Computed values

* hafnium molybdate (HfMo₂O₈) in P-3m1, #164: r2SCAN V/N 16.6 Å³/atom
* In2SnSe3 in P3m1: r2SCAN V/N 26.9 Å³/atom
* ε-molybdenum trioxide: r2SCAN+U V/N 13.0 Å³/atom [measured: MoO3 (Pnma): volume = 12.69 Å³/atom (diffraction)]
* RhIr2 in Pnma: HSE06 V/N 13.8 Å³/atom
* CaWON₂ in P2₁, #4: r2SCAN V/N 12.1 Å³/atom
* Sr₄TlPb₃ in Im-3m, #229: r2SCAN V/N 34.5 Å³/atom
* Na₃PtIn in P-6m2, #187: r2SCAN V/N 25.3 Å³/atom
* BaSr₆PbBe₄Ti₇O₂₆ in Cm, #8: r2SCAN V/N 11.6 Å³/atom
* Zn₂Ga₃ in I4/mmm, #139: vdW-DF-cx V/N 16.5 Å³/atom
* TiTa3C4 in Pm-3m: r2SCAN V/N 10.9 Å³/atom
* PbCdSiS₄ in Pnma, #62: r2SCAN+rVV10 V/N 24.1 Å³/atom
* Ga2Ti8GeO21 in Imm2: B3LYP V/N 13.8 Å³/atom
* calcium indate (CaIn₂O₄) in Fd-3m, #227: r2SCAN V/N 14.3 Å³/atom
* PdScO2 in R-3m: PBEsol V/N 12.8 Å³/atom
* strontium hafnium sulfide (SrHfS₃) in R-3, #148: r2SCAN V/N 25.4 Å³/atom
* LuS₂ in C2/m, #12: r2SCAN V/N 23.5 Å³/atom
* Sc₃MgAl₁₂ in Im-3m, #229: r2SCAN V/N 17.1 Å³/atom
* Ca₃Sc₂S₅ in C2/m, #12: r2SCAN+rVV10 V/N 20.3 Å³/atom
* Sr4In3Ga4Al3Ge13 in P-43n: r2SCAN V/N 23.6 Å³/atom
* Pt₃S₄ in Cmmm, #65: r2SCAN+rVV10 V/N 19.1 Å³/atom
* Mg₂MoRe₂O₁₂ in Pbcn, #60, no spin: r2SCAN V/N 17.0 Å³/atom
* Lu₆SeS₄ in C2/m, #12: r2SCAN V/N 21.0 Å³/atom
* Li₄AgAuSb₂ in P-4m2, #115: r2SCAN V/N 17.9 Å³/atom
* GeSb₄Te₄ in P-3m1, #164: r2SCAN+D4 V/N 31.1 Å³/atom